First-principles data

compound, space group, case, theory, remark, result, expt.
TaO2, I41/amd, "(110) surface, 7.1 Å film", DFT-r2SCAN, -, calculated VBM–CBM gap 0.00 eV, "TaO2 (P42/mnm): band gap 0.3 eV (film, spectroscopic ellipsometry)"
VSn2S6, C2/m, -, PBE+D3(BJ), -, net magnetic moment μ 0.12 Bohr magnetons per atom, -
(110)-oriented cubic MnZn surface, "Pm-3m, no. 221", film thickness 6.2 Å, DFT (LDA), doubtful: it includes the strain energy of another functional's geometry, surface formation energy 2.17 J m⁻², -
(001)-oriented monoclinic lutetium orthotantalate surface, "P2/c, no. 13", film thickness 10.5 Å, DFT-PBE, -, electron affinity χ 3.05 eV, -
HfZrTiSiO8, P2, -, DFT-PBEsol, -, K_0 197 GPa, -
Zr2SnGeO8, I-42m, -, DFT-PBE, -, calculated VBM–CBM gap 2.29 eV, -
PtNiGe2, Pmn21, -, MACE-MPA-0 (machine-learned potential), -, average volume per atom 15.4 Å3/atom, -
TiSi, Cmmm, -, PET-OMat-S (machine-learned potential), -, average volume per atom 14.6 Å3/atom, -
(11-20)-oriented rhombohedral Cd4SSeTe2 surface, "R3m, no. 160", film thickness 4.4 Å, DFT-HSE06, -, calculated direct band gap 2.807 eV, -
monoclinic Al5GaP6, "Pm, no. 6", "neutral P interstitial (P_i), relative to the pure elements, supercell of 24 atoms", PBE+D3(BJ), doubtful: it includes the strain energy of another functional's geometry, energy of formation 3.41 eV, -
orthorhombic GeMoSi, "Pmn21, no. 31", "Al at the Ge position (Al_Ge) (10-fold site), x_Al = 12.5%", DFT-PBE, -, electronic DOS in a window of about ±0.4 eV centered on the Fermi energy 0.186 states/eV per atom, -
orthorhombic CNbTaTe, "Imm2, no. 44", -, DFT-PBE, -, lowest zone-center optical phonon frequency (negative if imaginary) 60.83 cm-1, -
Mo4S2AsTe5, Cm, middle pair, r2SCAN+rVV10, -, minimum distance between the two arsenic atoms 4.206 Å, -
rhombohedral Se2SnZn, "R3m, no. 160", "freestanding sheet, number of layers: 2", DFT (LDA), -, average electron effective mass 0.40 m₀, -
(100)-oriented monoclinic GeNi2Si surface, "P21, no. 4", film thickness 4.7 Å, PW91, -, electronic DOS in a window of about ±0.2 eV centered on the Fermi energy 0.413 states/eV per atom, -
orthorhombic Hf2LaO7Y, "Imma, no. 74", "neutral antisite Hf on the La sublattice (Hf_La), 44-atom host supercell", DFT-PBEsol, doubtful, total spin moment m_s of the cell 0.112 μ_B; highest spin moment of any atom 0.009 μ_B, -